First-principles data

Within PET-OMat-S (machine-learned potential), trigonal NbSiC2 (P3m1) ((0001) plane strained biaxially by +1.6%) is found to have a volume of 12.7 Å³/atom.
rhombohedral Fe3TeO6 (R3) was studied in GGA-PBEsol, where its formation energy equals -1.09 eV/atom.
tetragonal indium bismuthide (P4/nmm) (+1.2% axial strain in the [001] direction) was studied in GGA-PBE, where its density of states within about 0.2 eV of the Fermi level equals 0.281 states/eV per atom, its mean Fermi velocity equals 6.515 10⁵ m/s, its energy relative to the unstrained cell equals 0.209 meV/atom and its uniaxial stress, positive in tension equals 0.219 GPa.
Within GGA-PBE, orthorhombic NiFeB (Ima2) (pressurized to 4 GPa) is found to have a net magnetic moment of 0.70 μB/atom.
Within GGA-PBE, monoclinic Fe2CdSr3O6 (C2/m) ((100) plane strained biaxially by -0.8%) is found to have a net magnetic moment of 0.54 μB/atom.
MnFePtNi (Cmmm) was studied in LDA (remark: doubtful), where its density of states within about 0.2 eV of the Fermi level equals 1.272 states/eV per atom.
tetragonal NbTiSr2O6 (P4/mmm) was studied in LDA, where its formation energy equals -3.40 eV/atom.
Within MACE-MPA-0 (machine-learned potential), orthorhombic VNbN2 (Pmm2) is found to have a formation energy of -0.94 eV/atom.
rhombohedral FeBi2ScO6 (R3) was studied in SevenNet-l3i5 (machine-learned potential), where its elastic constant C44 equals 43.64 GPa, its Poisson's ratio (Hill average) equals 0.308, its longitudinal speed of sound in a polycrystal equals 4.657 km/s, its transverse speed of sound in a polycrystal equals 2.454 km/s and its elastic Debye temperature equals 343.4 K.
Within GGA-PBE, an ultrathin sheet of PtSn2S5Se (remark: doubtful) is found to have an ionization energy of 6.66 eV.
hexagonal VCu2N2Br (P-6m2) was studied in r²SCAN, where its net magnetic moment equals 0.14 μB/atom.
Within r²SCAN, La-123 (La-123) ((001) plane strained biaxially by -3%) is found to have a volume of 13.3 Å³/atom.
Within HSE06@PBE, Al2TaNbS8 (C2) (+1.5% biaxial strain in the (001) plane) is found to have a calculated smallest direct gap of 2.663 eV.
Within GGA-PBEsol, shandite-type Pb2Rh3S2 ((0001) plane strained biaxially by -2%) is found to have a density of states within about 0.2 eV of the Fermi level of 0.475 states/eV per atom, an energy relative to the unstrained cell of 10.34 meV/atom and a mean in-plane stress, positive in tension of -4.685 GPa.
Within r²SCAN, wurtzite CdTe (P63mc) is found to have a volume of 35.4 Å³/atom. In experiments on CdTe (F-43m), the volume is 34.01 Å³/atom (diffraction).
Within MS2, CdSO4 (Cmcm) (on the lattice of CaSO4) is found to have a calculated smallest direct gap of 3.762 eV.